Calculated properties

We ran PBE on Pb2NaTlI6 in P4/mmm and found that its calculated Eg is 1.4 eV.

When ordered Sn0.125Si0.875C in P3m1 (-3% [0001] uniaxial strain, lateral dimensions fixed) is calculated with PBE, the calculated Eg is 1.0 eV.

We ran HSE06@PBE on ordered In0.25Ga0.75Te0.5Se0.5 in P3m1 (+2% [0001] uniaxial strain, lateral dimensions fixed) and found that its calculated Eg is 0.4 eV.

When ordered ZnS0.5Se0.5 in F-43m is calculated with HSE06@PBE, the calculated Eg is 2.7 eV.

When MgSnS2 in P4mm (2 GPa) is calculated with HSE06@PBE, the calculated Eg is 0.6 eV.

When B3 magnesium oxide is calculated with HSE06, the calculated Eg is 5.2 eV. In the lab, MgO (rock-salt, Fm-3m) shows a band gap of 7.8 eV (approximate).

When CaB6 in Pm-3m (-2.25% uniaxial strain along [001]) is calculated with AM05, the calculated Eg is 0.0 eV. Measurements on unstrained CaB6 (cubic hexaboride, Pm-3m) find a band gap of 1.15 eV (single crystal, ARPES combined with RIXS and x-ray absorption).

We ran LDA on normal spinel magnesium orthotitanate in Fd-3m (10 GPa) and found that its calculated Eg is 4.6 eV.

When rock-salt thallium iodide is calculated with WC, the calculated Eg is 2.1 eV. In the lab, TlI (Cmcm) shows a band gap of 2.79 eV.

We ran GW (G₀W₀@PBEsol) on tetragonal barium titanate in P4mm (under uniaxial strain of +0.5% in the [001] direction) and found that its calculated Eg is 3.4 eV. In experiments on unstrained BaTiO3 (tetragonal, P4mm), the band gap is 3.2 eV (approximate).

When ZrTi5 in P-6m2 (+3% uniaxial strain along [11-20]) is calculated with PBE, the calculated Eg is 0.0 eV.

When cubic perovskite barium zirconate (3 GPa) is calculated with GW (G₀W₀@PBE), the calculated Eg is 4.6 eV. Measurements on BaZrO3 (Pm-3m) at ambient pressure find a band gap of 4.97 eV (powder, 295 K, diffuse reflectance).

When PdS2 in P63/mmc is calculated with LDA, the calculated Eg is 0.0 eV. Experiment gives PdS2 (Pbca) a band gap of 0.7 eV.

When BAlN2 in P3m1 is calculated with WC, the calculated Eg is 4.1 eV.

We ran GW (G₀W₀@PBE) on LaYO3 in P3m1 (+1% biaxial strain in the (0001) plane) and found that its calculated Eg is 5.6 eV.

We ran HSE06 on a 2D sheet of Fe2AsI (-0.5% in-plane uniaxial strain perpendicular to the shortest lattice vector) and found that its calculated Eg is 0.0 eV.

We ran HSE06 on In2AlN3 in P-3m1 and found that its calculated Eg is 2.0 eV.

We ran PBE0 on chromium tantalate in I41md (nonmagnetic calculation) and found that its calculated Eg is 0.0 eV. When CrTaO4 (alloy, P42/mnm) is measured, the band gap is 2.82 eV (UV-vis diffuse reflectance).

When TiSiO4 in C2 (+1% biaxial strain in the (001) plane) is calculated with HSE06+D3(BJ)-ATM, the calculated Eg is 5.6 eV.

We ran HSE06@PBE on a 2D sheet of lead(II) oxide (in-plane uniaxial ε = +3%, ⊥ shortest lattice translation, other dimensions kept constant) and found that its calculated Eg is 3.4 eV.

We ran HSE06@PBE on a 2D sheet of GST124 (uniaxially strained by +2% along a shortest lattice vector) and found that its calculated Eg is 1.0 eV.

When In2Ca2O5 in Ima2 ((001) biaxial strain, ε∥ = +1%, ε⊥ = 0) is calculated with PBE, the calculated Eg is 1.0 eV.

We ran HSE06 on Cd2SeTe in P3m1 (-3% uniaxial strain along [1-100]) and found that its calculated Eg is 0.7 eV.

When Ti2HfPb3O9 in Cm is calculated with PBE0, the calculated Eg is 4.1 eV.

We ran PBE+D3(BJ) on NbW3S4Te4 in P3m1 and found that its calculated Eg is 0.0 eV.

When SnHgK2Cl6 in P4/mmm is calculated with PBE, the calculated Eg is 0.0 eV.

We ran PBEsol on Nb2TaC3 in Immm ((001) plane strained biaxially by +1.5%) and found that its calculated Eg is 0.0 eV.

When Sn2Ce3Ca3 in Pmmm is calculated with PBE, the calculated Eg is 0.0 eV.

We ran rev-vdW-DF2 on MoReS4 in R3m and found that its calculated Eg is 0.0 eV.

When Sr2H3I in P-3m1 is calculated with GW (G₀W₀@PBE), the calculated Eg is 3.7 eV.

When ordered AlP0.5As0.5 in P3m1 ([1-100], [0001] shear strain component = +1.2%) is calculated with GW (G₀W₀@LDA), the calculated Eg is 2.2 eV.

We ran PBE0@PBE on ordered Mg0.5Hg0.5S5 in C2/m and found that its calculated Eg is 1.5 eV.